Simulation summary

When FeSeO3F (space group P2_1/c, No. 14) is calculated with r2SCAN+U, the volume is 12.9 Å^3/atom. Experimentally, FeSeO3F (P21/c) has a volume of 12.81 Å³/atom (293 K, diffraction).
When zircon-type VLaO4 is calculated with G0W0@r2SCAN, the computed G0W0 band gap is 5.21 eV. Measurements on VLaO4 (P21/c) find an optical gap of 3.4 eV (roughly, from a Tauc plot that assumes an indirect gap, at room temperature, by diffuse reflectance, on a polycrystal).